Simulation summary

* RbKBr6 (space group P2/m): r2SCAN enthalpy of formation -1.04 eV atom⁻¹
* PdCaSi (space group P213, No. 198): r2SCAN enthalpy of formation -0.78 eV atom⁻¹
* Ba2H3Cl (space group P-3m1, No. 164): rev-vdW-DF2 enthalpy of formation -1.18 eV atom⁻¹
* Tl2AsF5 (space group Fmm2, No. 42): r2SCAN+rVV10 enthalpy of formation -2.07 eV atom⁻¹
* goethite (FeO2H) (space group Pnma, No. 62): r2SCAN+U enthalpy of formation -1.49 eV atom⁻¹; vs observed: formation enthalpy = -560 kJ/mol (powder, 298.15 K, transposed temperature drop calorimetry)
* LaFrO2 (space group I-42d, No. 122): HSE06 enthalpy of formation -2.50 eV atom⁻¹
* SnNiS2Br2 (space group R-3m, No. 166): r2SCAN+rVV10 enthalpy of formation -0.61 eV atom⁻¹
* Hf9Ca4Li2N14 (space group P-3m1, No. 164): r2SCAN enthalpy of formation -1.77 eV atom⁻¹
* PbSrF6 (space group R-3, No. 148): r2SCAN enthalpy of formation -2.92 eV atom⁻¹
* ZrSe3 (space group Cmcm, No. 63): r2SCAN+rVV10 enthalpy of formation -1.24 eV atom⁻¹
* AgLuCaS3 (space group C2/m, No. 12): PBEsol enthalpy of formation -1.59 eV atom⁻¹
* PbHg4Mg3 (space group Im-3m, No. 229): r2SCAN enthalpy of formation -0.08 eV atom⁻¹
* GaIrLa (space group I41md, No. 109): r2SCAN enthalpy of formation -0.81 eV atom⁻¹
* Cs2AsF5 (space group I4mm, No. 107): r2SCAN enthalpy of formation -2.67 eV atom⁻¹
* CsGeICl2 (space group Cm): r2SCAN+rVV10 enthalpy of formation -1.36 eV atom⁻¹
* SnNa2TeO6 (space group R-3, No. 148): HSE06 enthalpy of formation -1.46 eV atom⁻¹
* LiOH (space group P4/nmm, No. 129): r2SCAN enthalpy of formation -1.64 eV atom⁻¹; vs observed: formation enthalpy = -487.23 kJ/mol (298 K)
* LaCsO2 (space group R3m, No. 160): r2SCAN enthalpy of formation -2.77 eV atom⁻¹
* InHf3C (space group Pm-3m, No. 221): r2SCAN enthalpy of formation -0.55 eV atom⁻¹
* PtLiSb (space group F-43m, No. 216): PBEsol enthalpy of formation -0.58 eV atom⁻¹
* Pb2Hg2TbNa3 (space group Fmm2, No. 42): r2SCAN enthalpy of formation -0.37 eV atom⁻¹
* C49 HfSi2 (space group Cmcm): r2SCAN+rVV10 enthalpy of formation -0.59 eV atom⁻¹
* YThGa4 (space group P6/mmm): r2SCAN enthalpy of formation -0.75 eV atom⁻¹
* Sn3CuLa (space group I4mm, No. 107): r2SCAN enthalpy of formation -0.36 eV atom⁻¹
* WCsAsO6 (space group P3, No. 143): r2SCAN enthalpy of formation -1.89 eV atom⁻¹
* HfSiTe4 (space group P21/m): r2SCAN+rVV10 enthalpy of formation -0.43 eV atom⁻¹
* TiO5Se (space group P21/c, No. 14): r2SCAN enthalpy of formation -1.73 eV atom⁻¹
* Th4Ge3 (space group Pm-3m, No. 221): r2SCAN enthalpy of formation -0.60 eV atom⁻¹
* YLi2S2 (space group P63/mmc, No. 194): r2SCAN+rVV10 enthalpy of formation -1.77 eV atom⁻¹
* LaMgAg2 (space group Fm-3m): r2SCAN enthalpy of formation -0.25 eV atom⁻¹
* HgTl2I4 (space group I-4, No. 82): PBE enthalpy of formation -0.48 eV atom⁻¹
* PbAu2Ba2 (space group P4/mbm, No. 127): r2SCAN enthalpy of formation -0.75 eV atom⁻¹